Computed values

We ran HSE06+D3(BJ) on HRhSe2 in Pmn21 (remark: without LO-TO splitting) and found that its highest-frequency Γ mode without LO–TO splitting is 2375 cm-1.
When tetragonal AlBCu2Se4 in I-4, #82 (+1.5% uniaxial strain along [001]) is calculated with HSEsol (remark: without LO-TO splitting), the highest-frequency Γ mode without LO–TO splitting is 580 cm-1.
We ran PET-OMAD-S (machine-learned potential) on Y3AlN in Pm-3m (remark: without LO-TO splitting) and found that its highest-frequency Γ mode without LO–TO splitting is 416 cm-1.
Measurements on HgS (F-43m) find a highest zone-centre phonon of 177 cm⁻¹ (film, optical spectra). When beta-mercury sulfide in F-43m, #216 (-0.5% uniaxial strain along [001]) is calculated with PBEsol (remark: without LO-TO splitting), the highest-frequency Γ mode without LO–TO splitting is 177 cm-1.
When monoclinic As3BiCd2Pb2 in C2, #5 (on the lattice of Cd2Sn2BiAs3) is calculated with PET-MAD-S 1.6 (machine-learned potential) (remark: without LO-TO splitting), the highest-frequency Γ mode without LO–TO splitting is 212 cm-1.
We ran PET-OMAD-S (machine-learned potential) on PdZnAgCu in P4mm (remark: without LO-TO splitting) and found that its highest-frequency Γ mode without LO–TO splitting is 212 cm-1.
When ZnGa2O4 (Fd-3m) is measured, the highest zone-centre phonon is 714 cm⁻¹ (Raman). We ran AM05 on spinel ZnGa2O4 in Fd-3m (remark: without LO-TO splitting) and found that its highest-frequency Γ mode without LO–TO splitting is 695 cm-1.
When Sn2GePb5 in Cmm2 is calculated with r2SCAN (remark: without LO-TO splitting), the highest-frequency Γ mode without LO–TO splitting is 185 cm-1.
We ran BEEF-vdW on VPt3 in Pm-3m (remark: without LO-TO splitting) and found that its highest-frequency Γ mode without LO–TO splitting is 171 cm-1.
We ran PBEsol on Pt2Co3 in R-3m (on the lattice of Pt2Cu3) (remark: without LO-TO splitting) and found that its highest-frequency Γ mode without LO–TO splitting is 276 cm-1.
When monoclinic Li2STe3Tl2 in C2, #5 (-0.5% biaxial strain in the (001) plane) is calculated with HSE06 (remark: without LO-TO splitting), the highest-frequency Γ mode without LO–TO splitting is 368 cm-1.
We ran HSE06 on tetragonal Pt4Ti3 in I4/mmm, #139 (-0.8% uniaxial strain along [100]) (remark: without LO-TO splitting) and found that its highest-frequency Γ mode without LO–TO splitting is 289 cm-1.
We ran r2SCAN on rhombohedral Al7AsN2P4 in R3m, #160 (on the lattice of Ga7N2P4As) (remark: without LO-TO splitting) and found that its highest-frequency Γ mode without LO–TO splitting is 733 cm-1.
When MgGeN2 in I-42d is calculated with MACE-MPA-0 (machine-learned potential) (remark: without LO-TO splitting), the highest-frequency Γ mode without LO–TO splitting is 699 cm-1.
We ran EAM (force field) on tetragonal MgMoPt6 in P4/mmm, #123 (remark: without LO-TO splitting) and found that its highest-frequency Γ mode without LO–TO splitting is 361 cm-1.
When orthorhombic dipotassium ditelluride in Pbam, #55 is calculated with SG4 (remark: without LO-TO splitting), the highest-frequency Γ mode without LO–TO splitting is 150 cm-1.